Crystal  Space group  Case  Theory  Result  experiment
Y4Te5Se3  Fmm2  -  PBEsol  N(E) within ~0.4 eV of E_F 0.185 states/eV per atom; VRH shear modulus G 34.13 GPa; aggregate Young's modulus Y (VRH) 88.28 GPa; max. Γ phonon freq. (computed cell) 186.0 cm-1; Poisson's ratio (Voigt–Reuss–Hill average) 0.293; longitudinal wave speed c_L in a polycrystal 4.197 km s⁻¹  -
MgRuO4  Pnc2  +1.6% biaxial strain in (001), no Poisson relaxation  SCAN  N(E) within ~0.4 eV of E_F 0.643 states/eV per atom  -
Hf6AuSn  Pm-3  -  N12  N(E) within ~0.4 eV of E_F 0.819 states/eV per atom  -
fluorite-type AuIn2  -  -  HSE06  N(E) within ~0.4 eV of E_F 0.292 states/eV per atom  -
SrCuAl3  Fmm2  -  PBEsol  N(E) within ~0.4 eV of E_F 0.388 states/eV per atom; max. Γ phonon freq. (computed cell) 318.4 cm-1  -
Sc3Ir2Tl  P4/mmm  -  r2SCAN+SOC  N(E) within ~0.4 eV of E_F 0.411 states/eV per atom  -
Mn4Zn3GaSi4  Amm2  using the Mn4Zn3GaGe4 cell parameters  r²SCAN  N(E) within ~0.4 eV of E_F 0.447 states/eV per atom; DOS spin polarization near E_F -15.71 %; largest atomic spin magnetic moment 2.648 Bohr magnetons  -
InSnSb  P3m1  -  AM05  N(E) within ~0.4 eV of E_F 0.381 states/eV per atom  -
Ba4MgZn3Ge4  I-42m  -  LDA  N(E) within ~0.4 eV of E_F 0.227 states/eV per atom  -
ZrTiNi4Si4  Cmmm  -  r²SCAN  N(E) within ~0.4 eV of E_F 0.632 states/eV per atom; max. Γ phonon freq. (computed cell) 520.5 cm-1; energy relative to the composition-weighted average of ZrNi2Si2 and TiNi2Si2 in their I4/mmm forms 9.997 meV per atom  -
Nb3MoS8  R3m  -1.5% biaxial strain parallel to (0001)  vdW-DF-cx  N(E) within ~0.4 eV of E_F 0.646 states/eV per atom  -
W2GeSi3  P4/nmm  -  AM05  N(E) within ~0.4 eV of E_F 0.160 states/eV per atom  -
SnCSi3  Cm  -  r²SCAN  N(E) within ~0.4 eV of E_F 0.111 states/eV per atom; max. Γ phonon freq. (computed cell) 778.1 cm-1  -
MnGa4  Im-3m  -  LDA  N(E) within ~0.4 eV of E_F 0.496 states/eV per atom; largest atomic spin magnetic moment 0.727 Bohr magnetons  ordered moment 0.8 μB (for Mn, at 1.5 K, by neutron powder diffraction, on a polycrystal)
AlBiTe2  C2/c  -  r²SCAN  N(E) within ~0.4 eV of E_F 0.328 states/eV per atom; max. Γ phonon freq. (computed cell) 302.5 cm-1  -
HfAu3  R-3m  -  PBEsol  N(E) within ~0.4 eV of E_F 0.957 states/eV per atom  -